Simulation summary

Experiment gives Ni2Si (Pnma) a formation enthalpy of -0.486 eV/atom (δ, orthorhombic). Within r2SCAN+D4, orthorhombic dinickel silicide is found to have a formation energy from the elements of -0.6 eV atom⁻¹.

Experimentally, Li2MoO4 (R-3) has a formation enthalpy of -1520 kJ/mol (298.15 K, National Bureau of Standards evaluation of thermochemical measurements). Within DFT (PBE), Li2MoO4 (R-3) is found to have a formation energy from the elements of -2.2 eV atom⁻¹.

AuTeI (P21/c) was studied in revTPSS, where its formation energy from the elements equals -0.1 eV atom⁻¹.

As measured, Cr3B4 (Immm) has a formation enthalpy of -281.2 kJ/mol, or -0.4163 eV/atom (orthorhombic, 298 K). Cr3B4 (Immm, orthorhombic) was studied in vdW-DF3-opt2, where its formation energy from the elements equals -0.5 eV atom⁻¹.

europium diselenide (EuSe2) (I4/mcm, tetragonal) was studied in vdW-DF-cx, where its formation energy from the elements equals -1.4 eV atom⁻¹.

CsGdHgSe3 (Cmcm, orthorhombic) was studied in B3LYP, where its formation energy from the elements equals -1.4 eV atom⁻¹.

Experiment gives LiBO2 (P21/c) a formation enthalpy of -1032.2 kJ/mol (298.15 K). LiBO2 (P21/c) was studied in PET-MAD (a learned potential that was trained on r2SCAN), at its own relaxed structure and not DFT's, where its formation energy from the elements equals -2.6 eV atom⁻¹.

In the lab, NdFeO3 (Pnma) shows a formation enthalpy of -1358 kJ/mol (298.15 K, solid-state electrochemical cells and DSC). Within DFT (PBEsol), neodymium orthoferrite perovskite is found to have a formation energy from the elements of -2.4 eV atom⁻¹.